Simulation summary

## Co₂HfSi₂ in I4/mmm, (100) face, slab thickness = 3.7 Å
PBE results
electronic density of states near the Fermi level (within about 0.2 eV): 0.861 states/eV per atom

## fcc copper, neutral hydrogen interstitial (Hᵢ), 27-atom host supercell, chemical potentials taken from the elemental phases
AM05 results
remark: doubtful: it includes the strain energy of another functional's geometry
formation energy E_f: 0.38 eV

## Sr₂ZrRuO₆ in P4/mmm
MACE-MPA-0 (machine-learned potential) results
volume: 13.7 A^3/atom

## Ge3C in P3m1, Sb substituting for Ge (next to 4 Ge), 1 in 27
PBE results
electronic density of states near the Fermi level (within about 0.4 eV): 0.226 states/eV per atom

## CrGaO₃ in R3c, neutral gallium-on-chromium antisite (Ga_Cr), 40-atom host supercell, chemical potentials taken from the elemental phases
MS2 results
remark: doubtful: it includes the strain energy of another functional's geometry
formation energy E_f: 0.91 eV

## β-gallium monoselenide in P6₃/mmc, 2D sheet, 4-layer stack
PBE+D3(BJ) results
calculated bandgap: 1.16 eV
observed: GaSe (P63/mmc): band gap 3.0 eV (film, doped, 2 layers, 77 K, scanning tunnelling spectroscopy)

## orthorhombic magnesium silicon nitride in Pna2₁, (010) face, slab thickness = 12.9 Å
HSE06@PBE results
calculated direct gap E_g,dir: 4.561 eV
observed: MgSiN2 (Pna21): smallest direct gap 6.35 eV (film, optical transmittance)

## Ga₂BAl₃N₆ in P31m
PET-MAD-S 1.6 (machine-learned potential) results
volume: 9.8 A^3/atom